* monoclinic yttrium niobate, under +3.38% shear between [100] and [010]: DFT-HSE06 calculated band gap 5.30 eV [experiment: unstrained YNbO4 (C2/c): optical gap 4.1 eV (absorbance spectrum)]
* orthorhombic Ge1 Pd1 Ti1 in Pnma, no. 62: DFT-HSE06 calculated band gap 0.00 eV
* orthorhombic Hg3 Se2 Te1 in Cmc2_1, no. 36, -3% [001] uniaxial strain, lateral dimensions fixed: DFT (LDA) calculated band gap 0.00 eV
* Ca2Co3Ag in R-3m: HSEsol calculated band gap 0.00 eV
* tetragonal S2 Te1 Y2 in I4/mmm, no. 139, at the lattice parameters of Pr2S2Te: DFT-HSE06 calculated band gap 1.44 eV
* TaPt4SSe9 in P3m1: DFT-HSE06 calculated band gap 0.00 eV
* CdZn3SnO6 in R3m: rSCAN calculated band gap 0.24 eV
* tetragonal silver gallium sulfide, +3.6% (100) biaxial strain, out-of-plane dimension fixed: DFT-HSE06 calculated band gap 2.06 eV [experiment: unstrained AgGaS2 (chalcopyrite, I-42d): band gap 2.6 eV (direct, approximate)]
* orthorhombic Co1 Fe1 Se3 in Cmc2_1, no. 36: mBEEF calculated band gap 0.00 eV
* cubic Ga2 Ge1 Si1 V12 in Fm-3, no. 202: vdW-DF2 calculated band gap 0.00 eV
* tetragonal Ag4 O5 W1 in I4/m, no. 87: rSCAN calculated band gap 0.00 eV
* monoclinic Bi1 S3 Sb2 Sc1 Te3 in Pm, no. 6: HSE06+D3(BJ) calculated band gap 0.82 eV
* orthorhombic B2 Fe5 in Cmmm, no. 65: DFT-HSE06 calculated band gap 0.00 eV
* tetragonal Ag2 Hg1 Pd4 Zn1 in P4/mmm, no. 123: DFT-PBEsol calculated band gap 0.00 eV
* tetragonal Ag2 Pb2 Sr1 in P4/nmm, no. 129, at the lattice parameters of SrAg2Sn2: r²SCAN+rVV10+SOC calculated band gap 0.00 eV
* rhombohedral Ba2 Br2 S1 in R-3m, no. 166, at the lattice parameters of Pb2SBr2: GW (G0W0 from HSE06) calculated band gap 4.76 eV
* rhombohedral Ir1 La6 O12 in R-3, no. 148, biaxial ε∥ = +1%, (0001) plane: mBEEF calculated band gap 0.94 eV
* cubic Ir7 Pb6 Y4 in Im-3m, no. 229, +1% [001] uniaxial strain, lateral dimensions fixed: DFT-HSE06 calculated band gap 0.00 eV
* orthorhombic Cu1 Sn2 Te3 in Immm, no. 71, +3.6% [100] uniaxial strain, lateral dimensions fixed: DFT-PBEsol calculated band gap 0.00 eV
* NiAg2CuO4 in P2/m: vdW-DF calculated band gap 0.00 eV
* orthorhombic Ge2 O8 Si1 Sn1 in Imm2, no. 44: DFT-PBEsol calculated band gap 1.71 eV
* trigonal Ag3 Pt6 Ru1 in P3m1, no. 156: TM calculated band gap 0.00 eV
* orthorhombic Bi2 S4 Sb1 in Imma, no. 74, uniaxially strained by -2% along [100]: DFT-HSE06 calculated band gap 0.00 eV
* monoclinic In4 Pb1 Sn3 Te4 in Pm, no. 6, at the lattice parameters of In4PbGe3Te4: HSE06+D3(BJ) calculated band gap 0.20 eV
* Hf2ZrTiO8 in C2/m, +1.5% biaxial strain in the (001) plane, other dimensions held: DFT-r2SCAN calculated band gap 2.82 eV
* VCdBr4 in C2/m, spins up-up-down: HSE06+D3(BJ) calculated band gap 2.79 eV
* cubic Au12 Cu1 Zn3 in Im-3m, no. 229, biaxial ε∥ = +2.4%, (001) plane: DFT (LDA) calculated band gap 0.00 eV
* double perovskite Sr2CrNbO6, FM: PBEsol+U calculated band gap 2.14 eV [experiment: Sr2CrNbO6 (Fm-3m): band gap 2.36 eV (diffuse reflectance)]
* orthorhombic Ag1 Hf1 S4 Sc1 in Imma, no. 74, at the lattice parameters of ScAgHfSe4: revPBE0 calculated band gap 2.71 eV
* tetragonal W1 Zn7 in I4/mmm, no. 139: DFT-PBEsol calculated band gap 0.00 eV
* C4H6N2S2Sn in Pmmn, at 4 GPa: r²SCAN+rVV10+SOC calculated band gap 3.73 eV
* rhombohedral In1 Sb1 Se2 in R3m, no. 160: HSEsol calculated band gap 0.43 eV